{"compound": "tetragonal Zn3P2S8", "space_group": "P-4n2", "method": "r2SCANh", "ΔH_f [eV/atom]": -0.61}
{"compound": "ilmenite sodium metabismuthate", "space_group": "R-3", "method": "HSE06+D3", "calculated band gap [eV]": 2.92, "experiment": "band gap 2.53 eV"}
{"compound": "1T-platinum disulphide", "space_group": "P-3m1", "method": "optB86b-vdW", "volume [A^3/atom]": 18.3, "experiment": "volume 18.26 Å³/atom (diffraction)"}
{"compound": "orthorhombic copper cadmium germanium sulfide", "method": "r2SCAN+D4", "cell parameter a [Å]": 7.667, "unit-cell parameter b [Å]": 6.506, "c [Å]": 6.269, "experiment": "a = 7.702, b = 6.549, c = 6.293 Å (orthorhombic wurtzite-like, diffraction, on the paper's own axes)"}
{"compound": "SrAuSi3", "space_group": "I4mm", "method": "r2SCAN+D3", "longitudinal sound velocity [km/s]": 4.98, "v_T [km/s]": 2.75, "θ_D [K]": 340, "experiment": "Debye temperature 410 K (polycrystal, calorimetric, low-temperature specific heat)"}
{"compound": "rock-salt PbSe", "space_group": "Fm-3m", "method": "hybrid DFT (HSE06)", "effective isotropic shear modulus μ [GPa]": 30.1, "E (polycrystalline average) [GPa]": 75.6, "effective isotropic Poisson ratio": 0.254, "elastic constant C11 [GPa]": 128, "elastic constant C12 [GPa]": 13.2, "elastic constant C13 [GPa]": 13.2, "experiment": "shear modulus 26.2 GPa (isotropic average of measured elastic constants), Young's modulus 65.2 GPa (300 K, ultrasonic pulse-echo), Poisson's ratio 0.29 (300 K, from measured sound speeds, ultrasonic pulse-echo), C11 117.8 GPa (cubic, single crystal, 298 K), C12 19.3 GPa (300 K)"}
{"compound": "B2 cobalt monoaluminide", "space_group": "Pm-3m", "method": "r2SCANh", "volume [A^3/atom]": 11.6}
{"compound": "A15 triniobium germanide", "method": "optB88-vdW", "cell parameter a [Å]": 5.157, "experiment": "a = 5.166 Å (β-W)"}
{"compound": "CsSmCdSe3", "space_group": "Cmcm", "method": "HSEsol", "ΔH_f [eV/atom]": -1.56}
{"compound": "monoclinic SnBaS2", "space_group": "P2_1/c", "method": "DFT (PBE)", "ΔH_f [eV/atom]": -1.32}
{"compound": "spinel mercury thiochromite", "method": "rVV10", "total magnetic moment per atom [μB per atom]": 0.86, "experiment": "saturation moment per atom 0.764 μB (spinel)"}
{"compound": "L21 InTiPd2", "method": "r2SCAN0", "volume [A^3/atom]": 16.4}
{"compound": "cubic EuB6 (europium hexaboride)", "space_group": "Pm-3m", "method": "revPBE+D3", "cell parameter a [Å]": 4.116, "experiment": "a = 4.185 Å (cubic)"}
{"compound": "orthorhombic CaCl2", "space_group": "Pnnm", "method": "rVV10", "volume [A^3/atom]": 27.5, "experiment": "volume 28.09 Å³/atom (diffraction)"}
{"compound": "AlNb2C MAX phase", "method": "r2SCAN0", "K_0 [GPa]": 191, "experiment": "bulk modulus 165 GPa (polycrystal, ultrasonic speeds of sound)"}
{"compound": "monoclinic Zn2P2S6 (zinc hexathiohypodiphosphate)", "space_group": "C2/m", "method": "AM05", "remark": "it relaxed far from the starting structure", "volume [A^3/atom]": 34.2}
{"compound": "2H-stannic sulfide", "space_group": "P-3m1", "method": "rev-vdW-DF2", "volume [A^3/atom]": 23.1}
{"compound": "hexagonal PbRh", "space_group": "P6/mmm", "method": "DFT (r2SCAN)", "cohesive energy [eV/atom]": 4.28}
{"compound": "CsOH", "space_group": "Cmc21", "method": "HSEsol", "ΔH_f [eV/atom]": -1.37, "experiment": "CsOH (II): formation enthalpy -407 kJ/mol"}
{"compound": "monoclinic Ca4GdO(BO3)3 (gadolinium calcium oxoborate)", "space_group": "Cm", "method": "optB86b-vdW", "calculated E_g^dir [eV]": 3.38}
{"compound": "trigonal Pb5Ge3O11 (PGO)", "space_group": "P3", "method": "optB86b-vdW", "elastic constant C33 [GPa]": 92.8, "elastic constant C44 [GPa]": 20.1, "elastic constant C66 [GPa]": 21.0, "experiment": "C33 93 GPa (298 K, ultrasonic pulse superposition), C44 22.4 GPa (298 K, ultrasonic pulse superposition), C66 21.1 GPa (298 K, ultrasonic)"}
{"compound": "tetragonal Ni2B (dinickel boride)", "space_group": "I4/mcm", "method": "PBE+D3", "volume [A^3/atom]": 8.5, "experiment": "volume 8.82 Å³/atom (diffraction)"}
{"compound": "wittichenite (Cu3BiS3)", "method": "rVV10", "volume [A^3/atom]": 19.8, "experiment": "volume 19.26 Å³/atom (diffraction)"}
{"compound": "rock-salt potassium fluoride", "method": "r2SCAN0", "remark": "of the electrons alone, at long wavelengths", "refr. index": 1.37, "n_max − n_min": 0.000, "experiment": "refractive index 1.352 (cubic)"}
{"compound": "perovskite potassium trifluorocuprate(II)", "space_group": "I4/mcm", "method": "optB86b-vdW", "cell parameter a [Å]": 5.815, "c [Å]": 7.894, "experiment": "a = 5.86, c = 7.853 Å (diffraction)"}
{"compound": "δ-aluminum oxide hydroxide", "space_group": "Pmn2_1", "method": "LAK, Reuss's bound, as under hydrostatic pressure", "K_0 [GPa]": 150, "experiment": "bulk modulus 152 GPa (powder, static compression)"}
{"compound": "szomolnokite (FeSO4·H2O)", "space_group": "C2/c", "method": "revTPSS", "calculated E_g^dir [eV]": 1.11}
{"compound": "AgCd2GaS4", "space_group": "Pmn21", "system": "on the r2SCAN structure", "method": "r2SCANh", "calculated band gap [eV]": 2.21, "experiment": "band gap 2.15 eV (300 K)"}
{"compound": "orthorhombic gadolinium orthoaluminate", "method": "revPBE", "ΔH_f [eV/atom]": -3.07, "experiment": "formation enthalpy -1785 kJ/mol (perovskite, 298 K)"}
{"compound": "thenardite-type cadmium orthosilicate", "method": "DFT (r2SCAN)", "calculated E_g^dir [eV]": 2.29}
{"compound": "orthorhombic Bi2ZnB2O7 (bismuth zinc oxyborate)", "space_group": "Pba2", "method": "revPBE", "static k value": 25.1, "experiment": "static permittivity 18.3 (orthorhombic, single crystal, 298 K, component eps33, constant stress)"}
{"compound": "corundum-type Nb2Co4O9", "method": "r2SCANh", "local spin moment on Co [μB]": 2.59, "experiment": "ordered moment 2.52 μB (trigonal, for Co, neutron diffraction)"}